Calculated properties

Task: estimate the DFT-PBE result for AlIn2Pd3I2 (space group I-4m2) (remark: doubtful: it includes the strain energy of another functional's geometry).
Answer: formation energy -0.39 eV/atom

Q: What does DFT (r2SCAN) give for FeTiLa2O6 (space group Fm-3m)?
A: The calculated band gap is 0.00 eV.

Task: estimate the DFT (r2SCAN) result for B2 CoBe.
Answer: magnetic moment 0.21 μB/atom

Q: What does MACE-MPA-0 (machine-learned potential) give for NiHfSi4 (space group R-3m) (remark: without LO-TO splitting)?
A: The highest zone-center phonon is 375 cm-1.

Task: estimate the rev-vdW-DF2 result for MoSTe (space group R3m) (remark: without LO-TO splitting).
Answer: highest zone-center phonon 399 cm-1

Task: estimate the DFT-PBE result for Sn2Cu3Ni3 (space group R-3m).
Answer: volume 13.7 Å³/atom

Task: estimate the GFN1-xTB (tight binding) result for In4NPAs2 (space group P-42m) (remark: without LO-TO splitting).
Answer: highest zone-center phonon 376 cm-1

Task: estimate the PW91 result for a two-dimensional crystal of MoWTe4.
Answer: ionization potential 4.86 eV

Task: estimate the DFT-PBEsol result for In2PSb (space group P3m1) ((11-20)-plane biaxial strain: +0.5%).
Answer: strain normal to the (11-20) plane -0.397 %

Task: estimate the DFT-PBEsol result for La2ScGaO6 (space group P4/mmm).
Answer: electron effective mass 0.60 m_e

Task: estimate the PBEsol+D3 result for c-boron monophosphide.
Answer: volume 11.7 Å³/atom
In the lab, it shows a volume of 11.77 Å³/atom (diffraction).

Task: estimate the MACE-MPA-0 (machine-learned potential) result for ZnCdMg2O4 (space group P3m1).
Answer: lowest optical phonon at the zone centre (negative if imaginary) 53.53 cm⁻¹

Q: What does DFT (LDA) give for Janus SnSSe (space group P3m1)?
A: The volume is 23.0 Å³/atom.

Q: What does PET-OMAD-S (machine-learned potential) give for Al2GaYN4 (space group P-42m)?
A: The lowest optical phonon at the zone centre (negative if imaginary) is 146.3 cm⁻¹.

Task: estimate the DFT-PBE result for titania (space group Pnma) (strained +1.5% in shear between [100] and [001]).
Answer: calculated smallest direct gap 3.342 eV
Experiment gives unstrained TiO2 (anatase, I41/amd) a smallest direct gap of 3.5 eV.

Task: estimate the TPSS result for Mo3HfN4 (space group P-3m1) ((0001)-plane biaxial strain: -4.5%).
Answer: density of states within about 0.2 eV of the Fermi level 0.337 states/eV per atom

Task: estimate the PET-OMAD-S (machine-learned potential) result for Cd2SeTe (space group Cm) ((001)-plane biaxial strain: -1%).
Answer: volume 30.7 Å³/atom

Q: What does DFT-PBE give for niobium iron antimonide (space group F-43m)?
A: The formation energy is -0.33 eV/atom.

Task: estimate the revPBE result for gallium(III) phosphide (space group R-3m).
Answer: energy relative to the zinc blende structure 133.5 meV/atom

Q: What does DFT-PBE give for SnTiSr2O6 (space group Pmm2)?
A: The calculated smallest direct gap is 2.957 eV.

Q: What does BLYP give for B2 CdAu?
A: The volume is 21.3 Å³/atom.
In the lab, it shows a volume of 18.30 Å³/atom (diffraction).

Task: estimate the DFT-PBE result for Mg2CdSe3 (space group P-3m1).
Answer: density 5.038 g/cm³, mean distance to the nearest neighbour 2.780 Å, lattice constant a 3.953 Å, lattice constant c 9.690 Å and mean distance from the Cd site to its 6 nearest neighbours 2.852 Å

Q: What does DFT-PBE give for InSc2Y3N6 (space group P3m1)?
A: The density is 5.760 g/cm³, the mean distance to the nearest neighbour is 2.361 Å, the lattice constant a is 3.370 Å, the lattice constant c is 16.28 Å and the mean distance from the In site to its 6 nearest neighbours is 2.370 Å.

Task: estimate the DFT-PBEsol result for Cd3SeTe2 (space group P-3m1).
Answer: lattice constant a 4.139 Å, lattice constant c 10.31 Å, density 7.287 g/cm³ and mean distance to the nearest neighbour 2.918 Å